Computed values

Calculations on a freestanding sheet of As2Sb2S3Te2Se with DFT-PBE (remark: doubtful) yield an ionization potential of 4.92 eV.
With DFT-PBE, we obtain for Ge3SiO8 (C2/m) a ⟨dNN⟩ (Ge site, 6-fold coordination) of 1.909 angstrom.
In the lab, ZnO (P63mc) shows a static permittivity of 8.33. Calculations on ZnO with DFT-PBE (remark: doubtful) yield a static dielectric constant ε0 of 11.0.
Calculations on InGa3Se3S (P3m1) (+1.5% uniaxial strain along [0001], other dimensions held) with PBE0 yield a calculated smallest direct gap of 2.445 eV.
With DFT-HSE06, we obtain for a freestanding sheet of InS (+0.8% biaxial strain in its plane) an E_vac − E_CBM of 4.11 eV.
With DFT-r2SCAN, we obtain for NbZrO4 (P-4m2, no. 115) an electronic density of states near the Fermi level (within about 0.2 eV) of 0.635 states/eV per atom.
Experimentally, CaSi (Cmcm) at ambient pressure has a volume of 24.22 Å³/atom (diffraction). With PET-OMat-S (machine-learned potential), we obtain for CrB-type CaSi (Cmcm) (at 8 GPa) a mean atomic volume of 21.1 Å³ per atom.
Calculations on Sc2HfO5 (Cmc21, no. 36) with MACE-MPA-0 (machine-learned potential) yield a shear modulus (VRH average) of 67.44 GPa, an aggregate Young's modulus Y (VRH) of 176.8 GPa, a Poisson's ratio (Voigt–Reuss–Hill average) of 0.310, a longitudinal sound velocity vl (polycrystalline) of 6.822 km/s, a transverse elastic wave velocity in the polycrystal of 3.577 km/s and a Debye temperature ΘD from the average sound velocity of 497.5 K.
With rev-vdW-DF2, we obtain for ReSSe (P63mc) (at 1 GPa) a lattice parameter a of 3.144 angstrom, a c-axis length of 12.72 angstrom, a crystal density of 9.063 g/cm3, a mean nearest-neighbour (NN) spacing of 2.441 angstrom, a smallest first-neighbour distance of sulfur of 2.370 angstrom and a longest S–X distance (X = first-shell neighbor) of 2.370 angstrom.
Calculations on Ge2Bi2Te5 (Cm, no. 8) (+2.25% uniaxial strain along [100]) with DFT-r2SCAN yield a longest Bi–X distance (X = first-shell neighbor) of 3.488 angstrom.
Calculations on YScO3 (P63/mmc, no. 194) with DFT-PBEsol yield a formation energy per atom of -3.64 eV/atom.
Calculations on ZrHfGeN (R3m, no. 160) (+3% uniaxial strain along [0001], other dimensions held) with DFT-PBEsol (remark: doubtful) yield an E_strain of 9.578 meV per atom.
Calculations on ordered Ta0.25Nb0.75P (C2, no. 5) (-3% biaxial strain in the (001) plane) with r2SCAN+D3(BJ)-ATM yield an E_strain of 44.47 meV per atom and an average in-plane stress (σxx + σyy)/2 (tensile > 0) of -15.98 GPa.
With DFT-r2SCAN, we obtain for K2Bi4S7 (C2/c) a calculated smallest direct gap of 1.832 eV.
With PBE+D3(BJ), we obtain for P (Cmce, no. 64) (at 2 GPa) a lowest zone-center optical phonon frequency (negative if imaginary) of 63.45 cm-1.
With DFT-PBE, we obtain for HfMoP2 (Imm2) (-2.4% uniaxial strain along [001]) a lattice parameter a of 3.280 angstrom, a unit-cell parameter b of 3.448 angstrom, a c-axis length of 11.30 angstrom, a crystal density of 8.742 g/cm3, a mean nearest-neighbour (NN) spacing of 2.502 angstrom and a smallest first-neighbour distance of hafnium of 2.580 angstrom.
With DFT-PBEsol, we obtain for Hg5S3SeTe (R3m, no. 160) (-3% biaxial strain in the (0001) plane) an E_strain of 13.44 meV per atom and an average in-plane stress (σxx + σyy)/2 (tensile > 0) of -2.510 GPa.
With PET-OMat-S (machine-learned potential), we obtain for In3AlAsSb3 (R3m, no. 160) a K0 of 51 GPa.
With DFT-PBEsol, we obtain for ordered Sc0.6In0.4N (R-3m, no. 166) a formation energy per atom of -1.16 eV/atom.
With DFT-r2SCAN, we obtain for Pb2NiWO6 (Fm-3m, no. 225) (+2% uniaxial strain along [001]) a highest spin magnetic moment among all atomic sites of 1.702 μB, an E_strain of 2.223 meV per atom and a σ (uniaxial, tension positive) of 2.885 GPa.
Calculations on a freestanding sheet of NbSe2 with vdW-DF2 yield an electron work function of 5.78 eV.
Calculations on Li6MnCl8 (Fm-3m, no. 225) with DFT-PBE yield a mean atomic volume of 18.5 Å³ per atom.
Calculations on Ni2OF2 (P42/nmc, no. 137) with PBE+U yield a formation energy per atom of -1.64 eV/atom.
Calculations on ordered Ga0.5Al0.5As (P3m1, no. 156) with DFT-PBEsol yield an elastic stiffness coefficient c33 of 151.7 GPa, an elastic stiffness coefficient c44 of 32.28 GPa, a Poisson's ratio (Voigt–Reuss–Hill average) of 0.264, a Vickers hardness predicted by an empirical model of 6.045 GPa, a longitudinal sound velocity vl (polycrystalline) of 5.270 km/s and a transverse elastic wave velocity in the polycrystal of 2.984 km/s.